| formula | space group | case | theory | remark | result | experimental value |
|---|---|---|---|---|---|---|
| Cu1 F6 Mn1 Rb1 | P-1 | - | PBE+U | - | energy of formation -2.6 eV/atom | - |
| copper peroxide (CuO2) | Fd-3m | under an applied pressure of 8 GPa | r²SCAN | - | density of states within about 0.4 eV of the Fermi level 0.616 states/eV per atom; spin polarisation near the Fermi level 86.04 %; largest spin moment on one atom 0.423 μB | - |
| In3AlP2As2 | Amm2 | Amm2 order with 42% unlike pairs | GGA-PBEsol | - | volume 25 Å³/atom | - |
| As3 K5 Sn1 | P21/c | (001) biaxial strain, ε = +0.5% | HSE06@PBE | - | calculated smallest direct gap 1.248 eV | - |
| Sn2ZrTiO6 | Pmm2 | +3% uniaxial strain along [001], other dimensions held | GGA-PBE | - | mean distance to the nearest neighbour 2.005 Å; shortest distance from Ti to its first shell of neighbours 1.711 Å; longest distance from Ti to its first shell of neighbours 1.711 Å | - |
| Nb1 Pd1 Se6 Ta1 | - | nanosheet, +1.2% equibiaxial in-plane strain | LDA | - | mean distance to the nearest neighbour 2.507 Å; height between the outermost atoms 3.865 Å; shortest distance from Pd to its first shell of neighbours 2.432 Å; longest distance from Pd to its first shell of neighbours 2.441 Å | - |
| PdPbBi | I4mm | +1% biaxial strain in the (001) plane | LDA (VWN) | doubtful: it includes the strain energy of another functional's geometry | energy relative to the unstrained cell 6.269 meV/atom | - |
| zinc silicon nitride (ZnSiN2) | P-6m2 | - | GGA-PBE | - | volume 12 Å³/atom | - |
| Nb2 Se6 Sn1 | - | nanosheet, keeping the SnNb2S6 lattice | GGA-PBE | - | work function 4.9 eV | - |
| Ba2ZnBi2 | Ibam | -3% biaxial strain in the (010) plane | MACE-MPA-0 (machine-learned potential) | - | volume 37 Å³/atom | unstrained Ba2ZnBi2 (Ibam): volume 36.96 Å³/atom (200 K, diffraction) |
| N2 Ti1 V1 W2 | C222 | - | GGA-PBE | - | volume 12 Å³/atom | - |
| Cu7 Ni1 | Cmmm | - | GGA-PBE | - | lattice constant a 5.115 Å; lattice constant b 7.162 Å; lattice constant c 5.114 Å; density 8.926 g/cm³; mean distance to the nearest neighbour 2.541 Å | - |